Simulation summary

DFT (PBEsol) run on NbRh8 in #139, (110) facet, slab thickness = 11.4 Å finished: electronic DOS in a window of about ±0.2 eV centered on the Fermi energy = 1.361 states/eV per atom
DFT (r2SCAN) run on Ni2AuSn4 in #12 finished: a-axis lattice constant = 7.347 Å, cell parameter along the b axis = 4.239 Å, lattice constant c = 9.206 Å, mass density = 9.485 g/cm3, mean nearest-neighbour distance = 2.640 Å, mean Au–neighbor distance (8 nearest neighbors) = 2.813 Å
OFR2 run on La2NiO4 in #64, europium dopant on a lanthanum site, 25% Eu substitution finished: electronic DOS in a window of about ±0.4 eV centered on the Fermi energy = 0.616 states/eV per atom, spin polarisation in the vicinity of the Fermi level = 81.46 %, total magnetic moment per cell = 9.927 μ_B, maximum spin magnetic moment on a single atom = 6.165 μ_B
DFT (PBEsol) run on Ta6W5Ru in Immm, neutral H interstitial, 24-atom cell, from the pure elements (remark: doubtful: it relaxed to a cell whose proportions differ from the given one's by over 8%) finished: defect formation enthalpy ΔH_f = 0.05 eV
DFT (PBEsol) run on Fe3Si4 in C2/m, (010) surface, 5.4 Å film finished: electronic DOS in a window of about ±0.2 eV centered on the Fermi energy = 0.871 states/eV per atom, spin polarisation in the vicinity of the Fermi level = -9.52 %, maximum spin magnetic moment on a single atom = 1.858 μ_B
hybrid DFT (HSE06) run on TaWMo in I4mm, (100) surface, 12.7 Å film finished: electron work function = 4.19 eV
DFT (PBEsol) run on Zn3Se2Te in #156, neutral antisite tellurium on the selenium sublattice (site 1 of 2), periodic cell with 24 atoms finished: theoretical largest gap near E_F = 0.618 eV, theoretical gap between the highest occupied and lowest unoccupied levels = 0.618 eV
HSE06+D3(BJ) run on tritin tetroxide in #14, bromine dopant on an oxygen site (site 1 of 2), on 1 of 16 sublattice sites finished: theoretical largest gap near E_F = 1.634 eV, theoretical gap between the highest occupied and lowest unoccupied levels = 0.000 eV; vs expt.: Sn3O4 (P21/c): band gap = 2.61 eV (nanostructure, diffuse reflectance)